Calculated properties

GGA-PBE predicts that IrCuAl2 (space group #123) (fixed NiCuAl2 cell) has a density of electronic states g(E) within roughly 0.2 eV on either side of the Fermi level of 0.251 states/eV per atom and a ⟨vF⟩ of 7.516 10⁵ m/s.

GGA-PBEsol predicts that Ti (space group #229) has a density of electronic states g(E) within roughly 0.2 eV on either side of the Fermi level of 2.156 states/eV per atom, a ⟨vF⟩ of 3.088 10⁵ m/s, a polarization-averaged intraband plasma energy of 6.164 eV, a direction-averaged ρλ of 4.589 10⁻¹⁶ Ω m² and an energy relative to hcp of 102.5 meV/atom. In the lab, Ti (P63/mmc) shows a plasma energy of 2.52 eV (Drude fit by eye to infrared optical constants).

DFT-LDA predicts that NiAs-type NiSb has an average volume per atom of 16.6 Å3/atom. When it is measured, the volume is 17.22 Å³/atom (diffraction).

HSE06 hybrid DFT gives Rb2Te (space group #225) (fixed Rb2Se cell) a computed band gap of 2.99 eV. Experiment gives unstrained Rb2Te (phase not stated) a band gap of 3.3 eV.

GGA-PBE predicts that GaAl2N3 (space group #139) (+3% axial strain along [100] at fixed cross-section) has a computed Eg^dir of 2.847 eV. When GaAl2N3 (alloy, P63mc) is measured, the band gap is 4.87 eV (film, optical transmittance and reflectance).

GGA-PBE gives TaB (space group #63) an average volume per atom of 11.4 Å3/atom. When it is measured, the volume is 11.21 Å³/atom (diffraction).

GGA-PBEsol predicts that tetragonal LaC2 has an a of 3.892 Å, a cell parameter along the c axis of 6.529 Å, a density of 5.472 g/cm3, a mean NN distance of 1.735 Å, a shortest La–neighbor distance in the first coordination shell of 2.617 Å and a first-shell La bond distance (max.) of 2.827 Å. Measurements on it find a = 3.92, c = 6.55 Å (C11, CaC2 type) and a density of 5.3 g/cm³ (C11 type, tetragonal).

r2SCAN meta-GGA predicts that Cu (space group #225) (-0.8% (001) biaxial strain) has a ρab (phonon-limited, 300 K) of 1.692 μΩ-cm, a c-axis electron-phonon resistivity at 300 K of 1.685 μΩ-cm, an e-ph coupling constant of 0.124 and an electronic mean free path ℓ at 300 K of 40.18 nm. As measured, unstrained Cu (Fm-3m) has a resistivity of 1.72 μΩ cm (OFHC copper) and an electron–phonon coupling constant of 0.08 (femtosecond pump-probe reflectivity).